Simulation summary

ordered Sr0.25Ca0.75Ag (Pmm2), lead-for-silver substitution (Pb_Ag) (next to 2 Ag, 6 Ca and 1 Sr), 1 of 16 replaced / DFT-PBEsol / DOS within ~0.4 eV of EF 0.559 states/eV per atom
barium silicide (BaSi2) (P6/mmm), zinc-for-silicon substitution (Zn_Si), 1 of 24 replaced / DFT-r2SCAN / DOS within ~0.4 eV of EF 0.446 states/eV per atom
Hf8Al3GaS2 (P1) / PET-OMAD-S (machine-learned potential) (remark: doubtful: it relaxed to a cell whose proportions differ from the given one's by over 8%) / transverse elastic wave velocity in the polycrystal 2.343 km s⁻¹ / ΘD (elastic) 293.3 K
gold silver antimonide (AuAgSb) (F-43m), (110) face, film 18.2 angstroms in thickness / optB86b-vdW / vacuum work function 4.81 eV
ZrSn2S3Se3 (P3m1), As substituting for S (site 3 of 3), 1 in 12 / DFT (LDA) / calculated width of the largest electronic gap close to EF 0.245 eV / calculated E_LUMO − E_HOMO 0.000 eV
TiAg4 intermetallic (Immm) / SevenNet-l3i5 (machine-learned potential) / bulk elastic modulus 104 GPa
ScSi2TaO8 (I-4m2) / DFT-PBEsol / E_form -3.06 eV atom⁻¹
Cd2AlGaAs2S2 (Pm) / DFT-HSE06 / mass density 4.630 g/cm³ / average nearest-neighbor distance 2.412 Å / average distance between Ga and its 4 nearest neighbours 2.435 Å / average distance between Al and its 4 nearest neighbours 2.422 Å
Ba3ScNb2O9 (P-3m1), neutral O vacancy (next to 1 Nb and 1 Sc), 30-atom cell, from the pure elements / DFT-PBEsol / E_f 6.36 eV
V2Pt3 intermetallic (I4/mmm) / DFT-r2SCAN / volume per atom 14.3 Å³/atom
Cd5S3Se2 (Immm) / DFT-r2SCAN / cell length a 3.921 Å / b-axis length 5.560 Å / c-axis length 19.64 Å / mass density 6.328 g/cm³ / average nearest-neighbor distance 2.742 Å / average distance between Cd and its 6 nearest neighbours 2.778 Å
zinc zirconium germanide (Zn2ZrGe2) (Cmcm), (001) face, film 5.7 angstroms in thickness / DFT-r2SCAN / vacuum work function 4.52 eV
Zr6PdSe2, (10-10) film, about 13 Å thick (on the ordered crystal's own axes), with Hf for the outermost Zr / DFT-PBEsol / average nearest-neighbor distance 2.738 Å / vertical distance between the top and bottom atoms 11.13 Å / minimum distance d_min from a substitution site to any atom in the rest of the slab 2.805 Å
Ba3LaRu2O9 (P63/mmc), Re substituting for Ru, 1 in 4 / vdW-DF (remark: doubtful: the moment doesn't fit the electron count, so bands are partly filled on this k-mesh) / total magnetic moment per cell 3.92 μ_B / maximum local spin moment 0.960 μ_B
sodium zirconium vanadium fluoride (NaZr2VF11) (C2/m), oxygen-for-fluorine substitution (O_F) (site 4 of 5), 1 of 22 replaced / r²SCAN+rVV10 / total magnetic moment per cell 5 μ_B / maximum local spin moment 2.076 μ_B
RhPoBr, neutral polonium-site vacancy (V_Po) in a sheet, periodic cell with 36 atoms / DFT-r2SCAN / calculated width of the largest electronic gap close to EF 0.878 eV / calculated E_LUMO − E_HOMO 0.878 eV
ZnInPO (Pmc21) / SevenNet-l3i5 (machine-learned potential) / bulk elastic modulus 76 GPa
MgSc3Ir2 intermetallic (P4/mmm), (110) face, film 8.8 angstroms in thickness / mBEEF (remark: doubtful: it includes the strain energy of another functional's geometry) / surface formation energy 1.44 J/m²
neptunium telluride (NpTe) (Fm-3m), (110) face, film 6.5 angstroms in thickness / DFT-r2SCAN / vacuum work function 3.17 eV
MoPO4F (C2/c) / WC / DOS within ~0.4 eV of EF 0.302 states/eV per atom / spin polarization ratio near the Fermi energy 98.15 % / maximum local spin moment 1.617 μ_B
V2MoIr intermetallic (Fm-3m), nickel-for-iridium substitution (Ni_Ir), 1 of 8 replaced / MACE-MPA-0 (machine-learned potential) / substitution energy 1.25 eV
Zr3Co2Sn3 intermetallic (P-62m) / DFT-PBEsol / volume per atom 18.5 Å³/atom
ScAlN2 (P-4m2) / DFT-r2SCAN / calculated bandgap 2.55 eV
NaNbO3 (Pm-3m) / DFT-HSE06 / volume per atom 12.1 Å³/atom; vs lab value: volume 12.24 Å³/atom (diffraction)
LiLuNiGe (F-43m) / PBEsol+DMFT / calculated bandgap 0.55 eV
VPd2Ag intermetallic (P4/mmm), platinum-for-palladium substitution (Pt_Pd), 1 of 16 replaced / DFT-PBEsol / substitution energy -0.42 eV
InAlS2Se (Cmc21), sheet, 2 layers / rev-vdW-DF2 / electron affinity χ 5.04 eV
K2AgBi intermetallic (Cmcm), tin-for-bismuth substitution (Sn_Bi), 1 of 8 replaced / DFT-r2SCAN / cell length a 10.58 Å / b-axis length 8.502 Å / c-axis length 6.379 Å / average distance from the impurity site to the 2 nearest atoms 2.711 Å / change in average atomic volume -0.031 %
Sn4TeSe3 (Pm-3m) / DFT-PBEsol / E_form -0.38 eV atom⁻¹
ZrTi2VN4 (F222), neutral Zr vacancy, 32-atom cell / mBEEF / DOS within ~0.4 eV of EF 0.293 states/eV per atom / total magnetic moment per cell 0.001 μ_B / maximum local spin moment 2.011 μ_B
lautite (CuAsS) (Pnma), P substituting for As, 1 in 16 / DFT-HSE06 / substitution energy -0.05 eV
WFeCo2 intermetallic (P4/mmm), manganese-for-iron substitution (Mn_Fe), 1 of 8 replaced / r²SCAN+rVV10 (remark: doubtful: the cells may be in different spin or electronic states, so their differences needn't come from the stated change) / substitution energy -2.22 eV